Calculated properties

Calculations on tetragonal BiOCl (P4/nmm) (on the r2SCAN+rVV10 structure) with PBEsol-1/2 yield a calculated band-gap energy of 4.44 eV. Experimentally, it has a band gap of 3.19 eV (indirect). Calculations on antifluorite Mg₂Pb (on the r2SCAN structure) with HSE06 yield a calculated band-gap energy of 0.17 eV. With optB86b-vdW, we obtain for K2Ce(PO4)2 (I41/amd) a calculated band-gap energy of 1.50 eV. When K2Ce(PO4)2 (P21/c) is measured, the band gap is 2.46 eV (optical absorption). With CAM-B3LYP, we obtain for monoclinic SrHI₃O₉ (P2₁/c) (on the r2SCAN structure) a calculated band-gap energy of 7.59 eV. With HSE06, corrected for spin-orbit coupling, we obtain for cubic Cs₂SnBr₆ a calculated band-gap energy of 2.60 eV. With B3LYP, we obtain for trigonal RbFeMo₂O₈ (P3̄m1) a calculated band-gap energy of 3.87 eV. Calculations on α-BiTaO₄ with B3LYP yield a calculated band-gap energy of 4.79 eV. In the lab, BiTaO4 (P-1) shows a band gap of 2.77 eV (powder, UV-visible diffuse reflectance). With SCAN, we obtain for rock-salt UO a calculated band-gap energy of 0.00 eV. With B3LYP, we obtain for tetragonal Li₂EuGeS₄ (I4̄2m) (on the r2SCAN structure) a calculated band-gap energy of 2.28 eV. Measurements on it find a band gap of 2.54 eV (tetragonal). Calculations on wittichenite BiCu₃S₃ (on the r2SCAN structure) with HSE06 yield a calculated band-gap energy of 1.71 eV. As measured, it has an optical gap of 1.4 eV (direct forbidden Tauc fit, optical absorption). Calculations on defect stannite HgIn₂Te₄ (on the r2SCAN+rVV10 structure) with HSE06 with spin-orbit coupling yield a calculated band-gap energy of 0.89 eV. In experiments on it, the band gap is 0.9 eV (defect stannite, single crystal, 300 K, direct, E perpendicular to c, electroreflectance). Calculations on Ag7AsS6 (P213) with r²SCAN0 yield a calculated band-gap energy of 2.51 eV.